Simulation summary

Formula & Space group & Case & Theory & Remark & Result & measured \\
\hline
MgNi$_{5}$As$_{2}$ & C2/m, No. 12 & - & PBEsol+DMFT & - & largest lasting moment of a d shell in the paramagnet 0.115 μB; largest instantaneous moment of a d shell 0.997 μB; mass enhancement of the quasiparticles 1.414 & - \\
Sc$_{4}$Ge$_{2}$O & I4/mmm, No. 139 & (100) face, d$_{slab}$ = 10.3 Å & r²SCAN & - & work function 3.27 eV & - \\
SrGeV2O8 & P-3 & neutral Ge-on-V antisite, 36-atom cell & LDA+U & - & net spin moment of the cell 1 μB; largest spin moment on one atom 0.436 μB & - \\
Ge$_{5}$Si & P31m, No. 157 & substitutional In impurity at the Si site, site fraction 1/6 & r²SCAN+D3(BJ)-ATM & doubtful & substitution energy 0.55 eV & - \\
Ir$_{7}$Rh$_{2}$ & P$\bar{3}$1m, No. 162 & - & r²SCAN & - & lattice constant a 4.695 Å; lattice constant c 6.642 Å; density 20.31 g/cm³; mean distance to the nearest neighbour 2.702 Å; shortest distance between two atoms 2.698 Å & - \\
Cu$_{2}$RhSe$_{4}$ & P2/m, No. 10 & (001) face, d$_{slab}$ = 11.4 Å & GGA-PBEsol & - & surface energy 0.56 J/m2 & - \\
PtV$_{2}$Te$_{6}$ & C2/m, No. 12 & free-standing 2D crystal, 1 monolayer & r²SCAN+D3(BJ) & - & energy of formation -0.30 eV/atom & - \\
Bi$_{2}$SeO$_{6}$ & Ccce, No. 68 & (110) face, d$_{slab}$ = 5.3 Å & LDA & - & ionization energy 6.70 eV & - \\
FePd$_{5}$Cu$_{6}$ & Immm, No. 71 & - & EAM (force field) & - & volume 13.2 Å³/atom & - \\
hexagonal beta-CuCNS & - & substitutional Fe impurity at the Cu site, site fraction 1/8 & DD-PBE0 & - & calculated widest gap near the Fermi level 2.682 eV; calculated gap between filled and empty levels 2.682 eV; net spin moment of the cell 3 μB; largest spin moment on one atom 2.679 μB & undoped CuCNS (P63mc): band gap 3.6 eV \\
Ti$_{4}$MoNi & P4/mmm, No. 123 & neutral Mo monovacancy, 24-atom simulation cell, with respect to the elemental phases & GGA-PBEsol & - & defect formation energy 1.50 eV & - \\
Hf2SSe3 & P21/m & - & r²SCAN+D3(BJ) & - & lattice constant a 6.157 Å; lattice constant b 3.723 Å; lattice constant c 12.88 Å; density 7.044 g/cm³; mean distance to the nearest neighbour 2.599 Å; β of the conventional cell 90.27 ° & - \\
LiCu$_{3}$MnS$_{4}$ & P$\bar{4}$3m, No. 215 & neutral Li antisite on the Mn site, 36-atom simulation cell & GGA-PBEsol & doubtful: the average over energy may be far from the value at the Fermi level itself, and can even change the other way & density of states within about 0.4 eV of the Fermi level 0.472 states/eV per atom; spin polarisation near the Fermi level 53.51 % & - \\
silica (SiO$_{2}$) & P2$_{1}$/c, No. 14 & substitutional Ga impurity at the Si site (site 3 of 4), site fraction 1/16 & PBEsol+SOC & - & net spin moment of the cell 1 μB; largest spin moment on one atom 0.305 μB; largest orbital moment on one atom, in size 0.002 μB & - \\
Ba$_{8}$Pt$_{3}$Pd$_{2}$ & C2/m, No. 12 & (110) face, d$_{slab}$ = 22.9 Å & HSE & - & density of states within about 0.2 eV of the Fermi level 0.418 states/eV per atom & - \\
Ni2AuIn2 & P3m1 & Pd substituting for Au (6-fold site), 1 in 6 & r²SCAN+SOC & - & density of states within about 0.4 eV of the Fermi level 0.557 states/eV per atom & - \\
GaAl5As6 & P2 & neutral As vacancy (next to 3 Al and 1 Ga), 24-atom cell & HSE & - & calculated widest gap near the Fermi level 0.652 eV; calculated gap between filled and empty levels 0.000 eV & - \\
Ag$_{2}$GeS$_{3}$ & Cc, No. 9 & (010) face, d$_{slab}$ = 6.0 Å & r²SCAN+D3(BJ)-ATM & - & surface energy 0.50 J/m2 & - \\
PtNi3Ge4 & Pm & - & r²SCAN & - & lattice constant a 5.407 Å; lattice constant b 3.517 Å; lattice constant c 5.936 Å; density 9.733 g/cm³; mean distance to the nearest neighbour 2.368 Å; β of the conventional cell 90.11 ° & - \\
TiNbGa$_{6}$ & P4/mmm, No. 123 & neutral Nb monovacancy, 32-atom simulation cell, with respect to the elemental phases & r²SCAN & - & defect formation energy 1.84 eV & - \\
V$_{5}$Mn$_{6}$Al & Immm, No. 71 & neutral vanadium monovacancy (site 1 of 3), 24-atom simulation cell, with respect to the elemental phases & GGA-PBEsol & doubtful & defect formation energy 4.02 eV & - \\
MgAgBi & F$\bar{4}$3m, No. 216 & (110) face, d$_{slab}$ = 11.7 Å & HSE & - & calculated band gap 0.00 eV & - \\
MoPd5 & P-62m & (10-10) surface, 16.5 Å film & EAM (force field) & - & surface energy 1.61 J/m2 & - \\
V3CrAl2C2 & P3m1 & (11-20) surface, 4.3 Å film & GGA-PBEsol & - & density of states within about 0.2 eV of the Fermi level 0.546 states/eV per atom & - \\